DFT results

Crystal, Space group, System, expt., Functional, Remark, Result
PtSbS3, C2/m, -, -, DFT (PBEsol), -, density of states within about 0.2 eV of the Fermi energy 0.322 states/eV per atom
HfZrNbN3, I4mm, +1% (110) biaxial strain, -, MACE-MPA-0 (machine-learned potential), -, strain energy Es 3.865 meV/atom; direction-averaged in-plane stress σip (positive for tension) 5.189 GPa
MgZn5O6, P3m1, +2% (0001) biaxial strain, -, DFT (PBEsol), -, electron band mass 0.17 m0
Na12In2CuAgO8, Amm2, -, -, DFT (r2SCAN), -, volume 17.7 Å³/atom
wurtzite CdTe, P63mc, -3% biaxial strain in the (0001) plane, unstrained CdTe (F-43m): volume 34.01 Å³/atom (diffraction), Stillinger-Weber (force field), -, volume 33.0 Å³/atom
PbF2, Fm-3m, -, "band gap 5.0 eV (CaF2 type, approximate)", HSE06@PBE, -, calculated smallest direct gap 5.892 eV
WSSe, -, "sheet, +1% biaxial strain in its plane", -, DFT (PBE), -, lowest optical phonon frequency at Γ (imaginary shown as negative) 195.6 cm⁻¹
rock-salt SnS, Fm-3m, -, "SnS (Pnma): shear modulus 23.1 GPa (at room temperature, from the speeds of sound, on a sintered polycrystal), Young's modulus 39.6 GPa (ultrasonic pulse echo), Poisson's ratio 0.251 (polycrystal, 97% dense, ultrasonic longitudinal and transverse speeds)", PET-MAD-S 1.6 (machine-learned potential), -, polycrystalline shear modulus in the Voigt-Reuss-Hill approximation 28.00 GPa; E_VRH 72.01 GPa; elastic stiffness constant C11 131.0 GPa; elastic stiffness constant C12 18.58 GPa; elastic stiffness constant C44 16.85 GPa; νH 0.286
InPd6Au, P4/mmm, -, -, SevenNet-0 (machine-learned potential), -, elastic stiffness constant C44 48.36 GPa
KNaBeF4, P6_3, -, -, DFT (r2SCAN), -, volume 15.0 Å³/atom
In2GaAlO4, P-31m, -0.5% biaxial strain in the (0001) plane, -, DFT (PBE), -, strain energy Es 0.813 meV/atom; direction-averaged in-plane stress σip (positive for tension) -1.717 GPa
SrGa2HfO6, Imm2, -, -, DFT (PBEsol), -, electron band mass 0.47 m0
B20 CoSi, -, +1.6% (111) biaxial strain, -, PET-OMat-S+D3(BJ) (machine-learned potential), -, lowest optical phonon frequency at Γ (imaginary shown as negative) 186.5 cm⁻¹
Al3NPAs, P3m1, +2% (0001) biaxial strain, -, PBEsol0, -, calculated smallest direct gap 0.796 eV
Sb2CO5, Imm2, pressure: 4.5 GPa, -, DFT (LDA), -, volume 12.0 Å³/atom
AlInO3, R3c, -1.5% strain applied along the [11-20] axis, -, DFT (LDA), -, strain energy Es 2.164 meV/atom; longitudinal stress in uniaxial tension (+) or compression (−) -4.659 GPa
HfZr2Ni3, Amm2, +2.4% strain applied along the [100] axis, -, DFT (PBE), -, longest Zr–X distance (X = first-shell neighbor) 2.746 angstrom; strain averaged over the two transverse directions -0.933 %
Zn4SSe3, Cm, -, -, hybrid DFT (HSE06), -, calculated bandgap 2.86 eV
SiO2, P6_322, +1.5% biaxial (11-20) strain at constant perpendicular cell length, "SiO2 (amorphous): electron mass 0.5 m_e (film, tunnelling effective mass, thermally grown thin oxide, Fowler-Nordheim tunnelling)", PBE+D3, -, electron band mass 0.56 m0
Ba2ZrSnO6, P4/mmm, -, "BaZr0.5Sn0.5O3 (alloy, Pm-3m): band gap 4.2 eV (UV-vis diffuse reflectance at room temperature)", vdW-DF-cx, -, calculated smallest direct gap 3.468 eV
orthorhombic InS, -, pressure: 3 GPa, -, DFT (PBEsol), doubtful, total (electronic + ionic) dielectric constant 27.0
Co2PdNi3, P3m1, -4.5% (0001) biaxial strain, -, DFT (PBEsol), -, net spin moment 0.91 μB per atom
InGaTe2, I222, -, -, MACE-MPA-0 (machine-learned potential), -, volume 31.3 Å³/atom
In3GaTe2Se2, P3m1, +0.5% (0001) biaxial strain, -, DFT (LDA), doubtful: the gap is so narrow that the bands may be crossed or inverted, calculated smallest direct gap 0.033 eV
Li2TaNbSe6, R3, -, -, DFT (PBEsol), -, calculated bandgap 0.29 eV
LaPd2As2, P4/mmm, -, -, PBE+U, -, volume 20.2 Å³/atom
BaSrZrNbO6, F-43m, +0.8% (110) biaxial strain, -, PET-OMat-S (machine-learned potential), -, strain energy Es 1.480 meV/atom; direction-averaged in-plane stress σip (positive for tension) 2.068 GPa
K3TaNb2O9, Amm2, -, -, DFT (PBEsol), -, E_f -2.68 eV atom⁻¹
Ag5CuBi2, Pmm2, -, -, PW91, -, volume 20.8 Å³/atom
MgCo4O5, I-4m2, -, -, rigid-ion Morse (force field), without LO-TO splitting, highest Γ-point phonon frequency 654 cm⁻¹
GaAlNP, P3m1, -, -, DFT (PBEsol), without LO-TO splitting, highest Γ-point phonon frequency 660 cm⁻¹
Co6TiSiGe5, P6mm, -, -, DFT (PBEsol), -, density of states within about 0.4 eV of the Fermi energy 0.772 states/eV per atom; spin polarisation in the vicinity of the Fermi level -0.30 %; largest local spin magnetic moment μ_spin 0.129 μ_B